Computed values

r2SCAN meta-GGA predicts that orthorhombic CrMo2Fe6Si3 (space group Immm) (remark: doubtful: it relaxed to a cell whose proportions differ from the given one's by over 8%) has a volume of 11.8 Å³ per atom. HSE06 hybrid DFT gives tetragonal Y3Rh2Ag (space group P4/mmm) a volume of 21.3 Å³ per atom. r2SCAN meta-GGA gives Ta2SiP3 (space group P-4m2) a volume of 15.0 Å³ per atom. PET-OMat-S+D3(BJ) (machine-learned potential) gives Kr (space group P63/mmc) (at 1 GPa) a volume of 41.3 Å³ per atom. HSE06 hybrid DFT gives Ag2HgSiTe4 (space group I-42m) a volume of 31.6 Å³ per atom. MACE-MPA-0 (machine-learned potential) predicts that orthorhombic BaCdSn (space group Cmcm) has a volume of 34.9 Å³ per atom. SevenNet-0 (machine-learned potential) gives NaRb2TlCl6 (space group R-3) a volume of 31.1 Å³ per atom. r2SCAN meta-GGA predicts that RbLiCl2 (space group Cmcm) has a volume of 26.8 Å³ per atom. As measured, PbSb2O6 (P-31m) has a volume of 14.49 Å³/atom (diffraction). r2SCAN meta-GGA predicts that monoclinic PbSb2O6 (space group C2/m) has a volume of 15.2 Å³ per atom. r2SCAN meta-GGA predicts that rhombohedral AsOF (space group R-3m) has a volume of 12.8 Å³ per atom. MACE-MPA-0 (machine-learned potential) predicts that tetragonal SrMg2H6 (space group P4/mmm) has a volume of 13.1 Å³ per atom. DFT (PBEsol) gives tetragonal ZrCo2Al (space group I4/mmm) a volume of 13.5 Å³ per atom.